First-principles data

Q: What does r²SCAN give for Mg2 O4 Si1 in Fd-3m?
A: The V/N is 9.3 A^3/atom.
In the lab, it shows a volume of 9.36 Å³/atom (diffraction).

Q: What does r2SCAN+U+rVV10 give for I11 Mn2 Rb7 in C2 (remark: the magnetic order is undecided)?
A: The max. atomic moment is 4.65 Bohr magnetons, the magnetization is 0.00 T and the ferromagnetic stabilization energy relative to the lowest competing magnetic order is 0.0 meV per magnetic atom.

Q: What does r2SCAN+rVV10 give for GaAl2MoTe6 in P1?
A: The formation energy is -0.39 eV per atom.

Q: What does r2SCAN+rVV10 give for Cl7 Sb1 Zn1 in C2/c?
A: The formation energy is -1.06 eV per atom.

Q: What does r²SCAN give for Mg2 O3 Sr1 in Cmcm?
A: The crystal density is 4.03 g/cm^3, the E<sub>compound</sub> − E<sub>competing</sub> phases is 76 meV/atom and the atomization energy per atom is 5.19 eV per atom.

Task: estimate the derived from r2SCAN and from the RPA on formation and cohesion (on r2SCAN's orbitals) result for Laves phase Mg<sub>2</sub>Cu<sub>3</sub>Si.
Answer: ΔE<sub>f</sub>(RPA) − ΔE<sub>f</sub>(DFT) 0.03 eV per atom

Q: What does r²SCAN give for SrAu5Al2As in R3m?
A: The V/N is 20.6 A^3/atom.

Task: estimate the r2SCAN+rVV10 result for La1 O5 W1 in P2<sub>1</sub>/c.
Answer: V/N 12.5 A^3/atom

Task: estimate the r²SCAN result for Cs2 Hg1 Pb1 in Cmcm.
Answer: V/N 48.0 A^3/atom

Q: What does r2SCAN+rVV10 give for Ta2WO7 in Immm?
A: The max. atomic moment is 0.09 Bohr magnetons, the magnetization is 0.02 T and the absolute DOS spin polarization at E<sub>F</sub> is 77 %.

Q: What does r2SCAN+U give for MnFeZr2O5N in P31m?
A: The crystal density is 5.40 g/cm^3 and the E<sub>compound</sub> − E<sub>competing</sub> phases is 68 meV/atom.

Task: estimate the HSE result for Nd2 O6 Ti1 V1 in C2/m (remark: 4f levels left out).
Answer: calculated energy gap 1.55 eV

Q: What does revTPSS give for CrB-type ScGa?
A: The formation energy is -0.67 eV per atom.

Q: What does r2SCAN+U give for Li2 O6 Ru1 W1 in R3?
A: The V/N is 10.0 A^3/atom.

Q: What does r2SCAN+U give for Co2 Ge1 O6 Sr1 in R-3?
A: The formation energy is -1.93 eV per atom.

Q: What does HSEsol give for BaSb2Te4 in Pnma?
A: The V/N is 34.2 A^3/atom.